Bi substituting for Al (site 4 of 7) in MoAl4 (Cm) (1 in 24) was studied in vdW-DF2, where its electronic DOS in a window of about ±0.4 eV centered on the Fermi energy equals 0.227 states/eV per atom.

An aluminum-on-germanium substitution in titanium cobalt germanide (Ti₂Co₃Ge) (P6₃/mmc, no. 194) (1/6 substitution) was studied in r2SCAN+SOC, where its electronic DOS in a window of about ±0.4 eV centered on the Fermi energy equals 1.051 states/eV per atom.

Within HSE, a neutral H interstitial in Nb5Cr (Cmmm) (24-atom cell) is found to have an electronic DOS in a window of about ±0.4 eV centered on the Fermi energy of 0.923 states/eV per atom.

Neutral interstitial tin in intermetallic Zr₅AlSn₃ (P6₃/mcm, no. 193) (36-atom host supercell) was studied in r2SCAN+rVV10, where its electronic DOS in a window of about ±0.4 eV centered on the Fermi energy equals 0.552 states/eV per atom.

A neutral lanthanum monovacancy in intermetallic Mg₃La₃AuIn₂ (P31m, no. 157) (27-atom host supercell) was studied in r2SCAN+SOC, where its electronic DOS in a window of about ±0.4 eV centered on the Fermi energy equals 0.823 states/eV per atom.

Within r2SCAN+D3(BJ)+SOC, an iridium-on-rhodium substitution in intermetallic Mg₃Rh₃In (R3̄m, no. 166) (1/12 substitution) is found to have an electronic DOS in a window of about ±0.4 eV centered on the Fermi energy of 0.294 states/eV per atom.

intermetallic Sr₃Ca₂Al₅Sn (P6̄m2, no. 187) was studied in MS1, where its electronic DOS in a window of about ±0.4 eV centered on the Fermi energy equals 0.404 states/eV per atom.

Within r2SCAN+D3(BJ), an aluminum-on-hafnium substitution (10-fold site) in hafnium telluride (Hf₃Te₂) (I4/mmm, no. 139) (doped with 6.67% aluminum) is found to have an electronic DOS in a window of about ±0.4 eV centered on the Fermi energy of 0.501 states/eV per atom.

Within AM05, a zirconium-on-titanium substitution in intermetallic MgTiCu₄ (F4̄3m, no. 216) (1/4 substitution) is found to have an electronic DOS in a window of about ±0.4 eV centered on the Fermi energy of 0.644 states/eV per atom.

Ta2WGe6 (C222) was studied in LDA (VWN), where its electronic DOS in a window of about ±0.4 eV centered on the Fermi energy equals 0.337 states/eV per atom.

A neutral vanadium monovacancy (site 2 of 4) in intermetallic V₁₅Al (Pm3̄m, no. 221) (32-atom host supercell) was studied in HSE, where its electronic DOS in a window of about ±0.4 eV centered on the Fermi energy equals 0.920 states/eV per atom.

Within HSE03, L12 FePd3 (Pm-3m) is found to have an electronic DOS in a window of about ±0.4 eV centered on the Fermi energy of 0.444 states/eV per atom, a spin polarization around the Fermi energy of -32.96 % and a max. atomic spin moment m_s of 3.837 μ_B. As measured, FePd3 (Pm-3m) has an ordered moment of 2.86 μB (Cu3Au type, for Fe).

ruthenium cobalt nickel silicide (Ru₂Co₂NiSi₁₀) (C2/m, no. 12) was studied in rMS-RPBEl, where its electronic DOS in a window of about ±0.4 eV centered on the Fermi energy equals 0.274 states/eV per atom.

A neutral As vacancy (site 2 of 3) in Ba2AuCu3As4 (P-4m2) (40-atom cell) was studied in r²SCAN, where its electronic DOS in a window of about ±0.4 eV centered on the Fermi energy equals 0.363 states/eV per atom.

intermetallic LaAu₃In₄ (P4/mmm, no. 123) was studied in MS1, where its electronic DOS in a window of about ±0.4 eV centered on the Fermi energy equals 0.405 states/eV per atom.

Within vdW-DF3-opt2, a zinc-on-gold substitution in intermetallic V₂MoAu (P4/mmm, no. 123) (1/8 substitution) is found to have an electronic DOS in a window of about ±0.4 eV centered on the Fermi energy of 1.078 states/eV per atom.

Within vdW-DF-cx, iron silicide (Fe₃Si) (P6₃/mmc, no. 194) is found to have an electronic DOS in a window of about ±0.4 eV centered on the Fermi energy of 1.170 states/eV per atom, a spin polarization around the Fermi energy of -15.38 % and a max. atomic spin moment m_s of 1.471 μ_B. As measured, Fe3Si (Fm-3m) has an ordered moment of 1.2 μB (for Fe).

Within GGA-PBEsol, W substituting for Pd in PdTe2 (P-3m1) (1 in 9) (remark: doubtful: a missing or small moment may come from starting with too little spin, or none) is found to have an electronic DOS in a window of about ±0.4 eV centered on the Fermi energy of 0.550 states/eV per atom.

Within mBEEF, a neutral interstitial hydrogen atom in barium iridium gallium oxide (BaIrGaO₆) (P312, no. 149) (27-atom host supercell) is found to have an electronic DOS in a window of about ±0.4 eV centered on the Fermi energy of 0.514 states/eV per atom.

Within GGA-PBEsol, intermetallic Hf₆RuIn₂ (P6̄2m, no. 189) is found to have an electronic DOS in a window of about ±0.4 eV centered on the Fermi energy of 1.015 states/eV per atom.

Ti3TaC (C2/m) was studied in AM05, where its electronic DOS in a window of about ±0.4 eV centered on the Fermi energy equals 0.975 states/eV per atom.

A neutral interstitial nitrogen atom in intermetallic Rh₄Cu₅ (I4/mmm, no. 139) (27-atom host supercell) was studied in HSE, where its electronic DOS in a window of about ±0.4 eV centered on the Fermi energy equals 0.584 states/eV per atom.

Sc2AgGa2 (P4/mbm) was studied in rev-vdW-DF2, where its electronic DOS in a window of about ±0.4 eV centered on the Fermi energy equals 0.657 states/eV per atom.

Within HISS, a neutral In vacancy in Mg3Rh2PdIn3 (P-62m) (27-atom cell) is found to have an electronic DOS in a window of about ±0.4 eV centered on the Fermi energy of 0.340 states/eV per atom.